## MgO₃Si (No. 12)
MACE-MPA-0 (machine-learned potential) results
remark: without LO-TO splitting
highest optical phonon frequency at Γ: 951 cm⁻¹
experiment: MgO3Si (R-3): highest zone-centre phonon 802 cm⁻¹ (powder, 293 K, Raman spectroscopy)

## defect chalcopyrite CdGa₂Se₄, Au incorporated on the Cd sublattice, substitution level 1/5
DFT-PBEsol results
a: 5.747 Å
lattice parameter c: 10.69 Å
⟨dNN⟩ (dopant site, 4-fold coordination): 2.561 Å
volume change per atom: -0.471 %

## CdSe₄Zn₃ (No. 215), Mg incorporated on the Cd sublattice, substitution level 1/4
PET-OMAD-S (machine-learned potential) results
substitutional energy: -1.3 eV

## CTa (No. 186), Ga incorporated on the Ta sublattice (site 2 of 2), substitution level 1/16
DFT-PBEsol results
mean density of states in a window of roughly ±0.4 eV centred on EF: 0.424 states/eV per atom

## CoCuNi (No. 156)
DFT-r2SCAN results
mean density of states in a window of roughly ±0.4 eV centred on EF: 0.879 states/eV per atom
spin polarization ratio near the Fermi energy: -67.95 %
maximum spin magnetic moment on a single atom: 1.904 μB

## Mn₂S₃Zn (No. 71)
DFT-PBEsol results
remark: not the ground state
K0: 67 GPa

## Hf₂NbO₈Ti (No. 119)
DFT-PBE results
volume per atom: 10 Å³/atom

## Al₁₀As₄PSb₅ (No. 1), neutral P-on-As antisite defect (site 4 of 4), 40-site supercell
r2SCAN+rVV10 results
theoretical widest gap in the density of states around EF: 1.277 eV
theoretical HOMO-LUMO energy gap ΔEHL: 1.277 eV

## zinc-blende SiGe (F-43m), (110) surface, 9.9 Å film, hydrogen-capped
RPBE results
conduction band minimum below the vacuum level: 3.3 eV

## K2PtC2 (P-3m1)
r2SCAN+rVV10 results
theoretical minimum direct band gap: 1.077 eV

## IrRh (No. 47)
DFT-PBE results
volume per atom: 14 Å³/atom

## anatase-type O₂Zr(001) surface, 8.0 Å thin film
DFT-PBE results
conduction band minimum below the vacuum level: 2.6 eV
experiment: O2Zr (phase not stated): electron affinity 2.5 eV

## Al₄Cu₃ (No. 12), Cd incorporated on the Al sublattice (next to 5 Al and 7 Cu), substitution level 1/20
DFT-r2SCAN results
remark: doubtful: it includes the strain energy of another functional's geometry
substitutional energy: 0.7 eV

## orthorhombic NiSiTi(010) surface (No. 62), 5.4 Å thin film
DFT-PBEsol results
⟨dNN⟩: 2.343 Å
extent of the slab's atomic coordinates along the surface normal: 3.968 Å
minimum interatomic distance: 2.248 Å

## delafossite AgRhO2 (R-3m), (11-20) surface, 4.7 Å film
DFT-PBE results
surface energy σ: 1.3 J/m^2

## monoclinic LaO₄Ta(001) surface, 7.6 Å thin film
DFT-PBEsol results
IP: 5.6 eV

## CuPdSn₈ (No. 21)
SCAN results
remark: doubtful: it includes the strain energy of another functional's geometry
ΔEf: -0.1 eV/atom

## PtS₂Se₂Sn (No. 10), two-dimensional crystal, 1L nanosheet
DFT (LDA) results
harmonic mean of the directional hole effective masses: 0.496 m_0

## TaS2 (R-3m), sheet, 4 layers
DFT (LDA) results
workfunction: 5.3 eV
experiment: TaS2 (P63/mmc): work function 5.6 eV

## Al2CTe (R3m), (11-20) surface, 7.2 Å film
DFT-PBEsol results
IP: 4.7 eV

## rock-salt SnTe(110) surface (No. 225), 6.8 Å thin film
PET-MAD-S 1.6 (machine-learned potential) results
surface energy σ: 0.5 J/m^2

## AsPRu₂(010) surface (No. 31), 16.9 Å thin film
PW91 results
workfunction: 4.6 eV

## CdN₂RbSc (No. 25), Cs incorporated on the Rb sublattice, substitution level 1/6
DFT-PBEsol results
remark: doubtful: it includes the strain energy of another functional's geometry
substitutional energy: -0.1 eV

## NbS₃SeSn (No. 156), W incorporated on the Nb sublattice, substitution level 1/4
LAK results
mean density of states in a window of roughly ±0.4 eV centred on EF: 0.222 states/eV per atom